Calculated properties

* Sc4AlGaN6 (C2/m), (010) surface, 9.2 Å film: PBEsol electron affinity 2.46 eV
* rhombohedral ordered NaCl0.8Br0.2 (R-3m, no. 166), (11-20)-oriented surface, t_film = 8.0 Å: PBEsol electron affinity 2.05 eV
* C54 TiGe2 (Fddd), (100) surface, 6.2 Å film: LDA work function 4.29 eV
* monoclinic ordered Al0.25In0.25Ga0.5Sb0.25As0.75 (Pm, no. 6): PBEsol (remark: doubtful: the gap is so narrow that the bands may be inverted) mean electron effective mass 0.03 m_e
* monoclinic Li2CS2O (Cc, no. 9): PBEsol formation energy -0.96 eV/atom
* rhombohedral Pb2CGe (R3m, no. 160), (11-20)-oriented surface, t_film = 4.0 Å: PBEsol surface energy 0.48 J/m2
* TiSnS4 (P2/m), sheet, 1 layer: PET-OMAD-S (machine-learned potential) (remark: doubtful: it includes the strain energy of another functional's geometry) formation energy -0.82 eV/atom
* cubic ordered CaTe0.75Se0.25 (Pm-3m, no. 221): PET-MAD-S 1.6 (machine-learned potential) shear modulus (Hill average) 28.19 GPa, Young's modulus (Hill average) 69.00 GPa, highest zone-centre vibration of the computed cell 183.4 cm⁻¹, energy of mixing from CaTe and CaSe in the Fm-3m structure 30.56 meV/atom, Poisson's ratio (Hill average) 0.224, longitudinal speed of sound in a polycrystal 4.363 km/s
* orthorhombic TiTaW2 (Cmm2, no. 35): LDA bulk modulus 234 GPa
* HfWN2 (P-6m2), neutral N vacancy, 36-atom cell: PBE mean outward shift of the defect site's first shell of neighbours 0.000 Å, largest shift of a host atom 0.046 Å
* FeCo4 (I4/mmm), (110) surface, 5.2 Å film: revPBE work function 4.22 eV
* rhombohedral PbSiCS (R3m, no. 160), isolated sheet, 1 monolayer: PBEsol+D3 cleavage energy 0.28 J/m2
* rhombohedral ordered Ga0.5Al0.5Sb (R3m, no. 160), (11-20)-oriented surface, t_film = 8.8 Å: LDA (remark: doubtful: it includes the strain energy of another functional's geometry) surface energy 0.66 J/m2
* tetragonal gold dioxide (AuO2) (I41/amd, no. 141): PBEsol density of states within about 0.2 eV of the Fermi level 0.388 states/eV per atom
* monoclinic LaYNb2O8 (C2, no. 5): LDA volume 12.4 Å³/atom
* tetragonal HfWTe8 (P422, no. 89), (100)-oriented surface, t_film = 19.8 Å: PBEsol density of states within about 0.2 eV of the Fermi level 0.530 states/eV per atom
* rutile germanium dioxide, (100)-oriented surface, t_film = 9.0 Å: HSE06 computed band gap 3.70 eV; vs lab value: bulk GeO2 (rutile, P42/mnm): band gap = 4.68 eV (10 K, optical absorption)
* alpha-Ti (P63/mmc): PBEsol volume 16.7 Å³/atom; vs lab value: volume = 17.64 Å³/atom (diffraction)
* cubic perovskite ScRh3B: LDA density of states within about 0.4 eV of the Fermi level 0.500 states/eV per atom
* rutile iridium oxide, (100)-oriented surface, t_film = 6.8 Å: MACE-MPA-0 (machine-learned potential) surface energy 1.70 J/m2
* tetragonal Ge2SiN4 (I-42d, no. 122), antimony on the germanium site, 1 in every 8 substituted: PBEsol lattice constant a 6.840 Å, lattice constant c 6.617 Å, mean distance from the doped site to its 4 nearest neighbours 2.081 Å, change in volume per atom 3.337 %
* SiGe (Pmma), (001) surface, 22.4 Å film, hydrogen-capped: SCAN ionization energy 4.73 eV
* CdZnTe2 (R3m), (11-20) surface, 6.8 Å film: PBE computed band gap 1.59 eV
* rhombohedral InBiPCl (R3m, no. 160): SevenNet-l3i5+D3(BJ) (machine-learned potential) volume 27.1 Å³/atom
* orthorhombic CoNiP2 (Pmma, no. 51): PET-OMat-S (machine-learned potential) formation energy -0.46 eV/atom
* monoclinic Mo3Se5Te (Cm, no. 8): rev-vdW-DF2 volume 21.5 Å³/atom
* tantalum arsenide (TaAs), (100) slab, about 9 Å thick, with germanium in place of the outermost arsenic: PBEsol density of states within about 0.2 eV of the Fermi level 0.638 states/eV per atom
* tetragonal Cs3TaO8 (I-42m, no. 121): r²SCAN lattice constant a 7.442 Å, lattice constant c 8.291 Å; vs lab value: a = 7.38, c = 8.36 Å (K3CrO8 type)
* trigonal Cu2HfP2 (P-3m1, no. 164), (0001)-oriented surface, t_film = 18.2 Å: PBE computed band gap 0.00 eV
* monoclinic ordered Sn0.125Si0.375Ge0.5 (Cm, no. 8), aluminum on the silicon site (site 1 of 3), 1 in every 12 substituted: r²SCAN lattice constant a 15.02 Å, lattice constant b 4.003 Å, lattice constant c 6.945 Å, mean distance from the doped site to its 4 nearest neighbours 2.486 Å, change in volume per atom 0.517 %
* orthorhombic YAl3N4 (Cmmm, no. 65): SevenNet-l3i5 (machine-learned potential) bulk modulus 218 GPa
* ReO3-type aluminum fluoride: TPSS computed band gap 8.40 eV; vs lab value: AlF3 (R-3c): band gap = 11.0 eV (approximate value)